Crystal  Space group  System  Functional  Result  experimental value
chalcopyrite copper aluminum telluride  -  ε_biax = -1.5% in the (001) plane  DFT (PBEsol)  calculated bandgap energy 1.2 eV  unstrained CuAlTe2 (I-42d): band gap 2.18 eV (single crystal, 80 K, absorption edge from transmission and reflection)
trigonal AlAsSiS  P3m1  ε_biax = +1% in the (0001) plane  HSE06+D3  a 3.664 Å; c 7.960 Å; mass density 2.907 g/cc; avg. NN distance rNN 2.349 Å; minimum first-shell distance around Al 2.322 Å; longest Al bond length in the first coordination shell 2.425 Å  -